Ni2PAs (Amm2), +1.5% uniaxial strain along [010] by PBEsol => mean atomic volume 13.1 Å³/atom
BaSrHf2O6 (P4/mmm), -1% biaxial strain in the (100) plane by SevenNet-0 (machine-learned potential) => mean atomic volume 14.3 Å³/atom
Ni3Co3Fe2 (P4mm, tetragonal) by LAK => mean atomic volume 11.6 Å³/atom
MoTiC2 (P4/mmm, tetragonal) by MACE-MPA-0 (machine-learned potential) => mean atomic volume 10.3 Å³/atom
Pb3HfTi2O9 (Cm) by PBEsol => mean atomic volume 12.9 Å³/atom
TaSiCSn (Pmm2, orthorhombic), at 7.5 GPa by PET-OMat-S (machine-learned potential) => mean atomic volume 16.2 Å³/atom
CaHfTa2O8 (P2) by PET-OMAD-S (machine-learned potential) => mean atomic volume 12.2 Å³/atom
ordered MoSe1.5Te0.5 (P3m1, trigonal), +0.75% biaxial strain in the (0001) plane by PBE+D3(BJ) => mean atomic volume 21.0 Å³/atom
ordered Ge0.2Si0.8C (P3m1, trigonal) by r2SCAN => mean atomic volume 10.6 Å³/atom
VTa2HfSi4 (Pmm2, orthorhombic) by PBEsol => mean atomic volume 15.5 Å³/atom
ScBiO3 (R3c, rhombohedral) by PBE => mean atomic volume 14.1 Å³/atom; vs experiment: ScBiO3 (C2): volume = 13.73 Å³/atom (diffraction)
FeNaO2 (C2/m, monoclinic) by r2SCAN => mean atomic volume 10.5 Å³/atom; vs experiment: FeNaO2 (Pna21): volume = 13.60 Å³/atom (diffraction)
ordered Zn0.75Hg0.25Se (R3m, rhombohedral) by PET-OMAD-S (machine-learned potential) => mean atomic volume 23.9 Å³/atom
AlTa3ZrC5 (R3m, rhombohedral), -0.75% uniaxial strain along [0001] by MACE-MPA-0 (machine-learned potential) => mean atomic volume 11.3 Å³/atom
Pd2Pt2GeSi3 (Pm, monoclinic) by MACE-MPA-0 (machine-learned potential) => mean atomic volume 15.4 Å³/atom
ZnFe5O8 (F-43m, cubic) by MACE-MPA-0 (machine-learned potential) (remark: not the ground state) => mean atomic volume 11.5 Å³/atom